r²SCANh gives ordered In<sub>0.0625</sub>Ga<sub>0.9375</sub>N (No. 156) a volume of 11.5 Å³ per atom.

r²SCAN+rVV10 predicts that SrCo2Ge2 (I4/mmm) has a formation energy of -0.37 eV per atom.

DFT (r2SCAN) gives Lu<sub>2</sub>Ir<sub>2</sub>Al (No. 71) a density of 13.21 g/cm³, an energy above competing phases of -14 meV/atom, a cohesive energy of 6.35 eV/atom and a states at Fermi level of 0.38 per eV per atom.

the study of a defect (r²SCAN, against HSE06's band edges) predicts that a carbon-on-nitrogen substitution in wurtzite AlN (No. 186) has a peak of the defect's emission of 3.07 eV and a defect's classical barrier to capture of 3.67 eV.

r²SCAN, against HSE06's band edges gives a carbon-on-nitrogen substitution in Zr<sub>2</sub>ON<sub>2</sub> (No. 12) a defect's deepest level, from the nearer band edge of 1.43 eV, a defect's donor level, below the conduction-band bottom of 2.44 eV, a defect's acceptor level, above the valence-band top of 1.43 eV and a defect's classical barrier to capture of 0.41 eV.

r²SCAN+rVV10 gives Ba<sub>2</sub>AuO<sub>2</sub>Br (No. 166) a volume of 26.6 Å³ per atom.

DFT (r2SCAN) gives the Zr<sub>2</sub>Ir<sub>2</sub>Zn(101) surface (No. 71) a surface energy of 1.83 J/m².

DFT (r2SCAN) predicts that the LiSc<sub>2</sub>Tc(111) surface (No. 225) has a surface energy of 1.26 J/m².

DFT (r2SCAN) gives Ca<sub>15</sub>PdS<sub>16</sub> (No. 229) a net magnetic moment of 0.00 μB per atom.

DFT (r2SCAN) gives the (100) surface of beta-Ga2O3 (C2/m) an ionization potential of 7.31 eV.

r²SCAN+rVV10 gives LaOs<sub>2</sub>B<sub>2</sub> (No. 70) a bulk modulus of 202 GPa, a shear modulus of 67 GPa and a Young's modulus of 180 GPa.

When TaB2 (P6/mmm) is measured, the formation enthalpy is -0.747 eV/atom (298 K). DFT (LDA) predicts that hexagonal TaB<sub>2</sub> has a formation energy of -0.72 eV per atom.

r²SCAN+rVV10 gives the hexagonal ReB<sub>2</sub>(20-21) surface (No. 194) a surface energy of 4.07 J/m².

DFT (r2SCAN) gives Si<sub>31</sub>Bi (No. 217) a formation energy of 0.05 eV per atom.

r²SCAN+rVV10 predicts that the (10-14) surface of Ba2CuO2Cl (R-3m) has a surface energy of 0.52 J/m².

DFT (r2SCAN) predicts that the Sc<sub>2</sub>Au<sub>2</sub>Sn(211) surface (No. 127) has a surface energy of 1.17 J/m².

DFT (r2SCAN) gives FeGa<sub>3</sub> (No. 136) a net magnetic moment of 0.00 μB per atom.

r²SCAN+rVV10 gives LaRhGe2 (Cmcm) a volume of 20.4 Å³ per atom.

DFT (r2SCAN) predicts that Zn<sub>16</sub>PoS<sub>15</sub> (No. 217) has a formation energy of -0.92 eV per atom.

Measurements on YTaO4 (C2/c) find a band gap of 5.0 eV (transmittance). G0W0@r²SCAN gives M'-YTaO4 (P2/c) a least direct gap by G0W0 from r2SCAN of 6.71 eV and an excess of the least direct gap over the band gap by G0W0 from r2SCAN of 0.42 eV.

hybrid DFT (HSE06) predicts that Ba<sub>2</sub>CuO<sub>2</sub>Br (No. 166) has a computed band gap of 3.82 eV.

DFT (r2SCAN) predicts that the (100) surface of Mg26ZnO27 (Fm-3m) has a surface energy of 1.09 J/m².

r²SCAN+rVV10 predicts that the L21 Cu<sub>2</sub>ZrAl(100) surface has a surface energy of 2.23 J/m².

hybrid DFT (HSE06) predicts that Mg<sub>26</sub>CoO<sub>27</sub> (No. 225) has a computed band gap of 4.34 eV.